First-principles data

| crystal | space group | case | method | result | observed |
|---|---|---|---|---|---|
| rock-salt titanium(IV) carbide | Fm-3m | uniaxial [111] strain of -1% | PBE | volume 10.1 Å³/atom | unstrained TiC (Fm-3m): volume = 10.13 Å³/atom (diffraction) |
| B2 ScPt | - | - | PBEsol | density of states within about 0.2 eV of the Fermi level 0.585 states/eV per atom; mean Fermi velocity 7.679 10⁵ m/s; Drude plasma energy (mean over directions) 7.317 eV; resistivity times mean free path, ρλ (mean over directions) 7.178 10⁻¹⁶ Ω m² | - |